## NiAl (C2/m), (100) surface, 21.4 Å film
r2SCAN+rVV10 results
E$_{vac}$ − E$_{F}$: 4.61 eV
expt.: NiAl (CsCl structure (B2), Pm-3m): work function 4.81 eV ((110) face, photoemission low-energy cutoff)

## orthorhombic TiGeSi (Fdd2), (100) face, 6.1 Å slab
DFT-PBE results
E$_{vac}$ − E$_{F}$: 4.00 eV

## monoclinic TaFeSe$_{4}$ (Cm), sheet, number of layers: 4
r2SCAN+rVV10 results
remark: doubtful
E$_{vac}$ − E$_{F}$: 5.05 eV

## columbium carbide, (001) film, around 11 angstroms thick, outermost niobium swapped out for molybdenum
DFT-PBE results
E$_{vac}$ − E$_{F}$: 4.27 eV

## orthorhombic YGe$_{3}$ (Cmcm), (001) face, 9.7 Å slab
DFT-PBEsol results
E$_{vac}$ − E$_{F}$: 4.04 eV

## tetragonal AlCo$_{2}$Ti (P4/mmm), (110) face, 4.1 Å slab
DFT (LDA) results
E$_{vac}$ − E$_{F}$: 4.73 eV

## TiRuO4 (Cmmm), (100) surface, 6.5 Å film
DFT-PBEsol results
E$_{vac}$ − E$_{F}$: 5.85 eV

## rhombohedral iron palladium (R$\bar{3}$m), (11$\bar{2}$0) face, 8.0 Å slab
DFT (LDA) results
E$_{vac}$ − E$_{F}$: 4.61 eV